First-principles data

crystal  space group  measured  functional  remark  cell volume per atom [Å³ per atom]
PdTe  P63mc  PdTe (P63/mmc): volume 21.17 Å³/atom (diffraction)  HSE06  doubtful: it relaxed to a cell whose proportions differ from the given one's by over 8%  25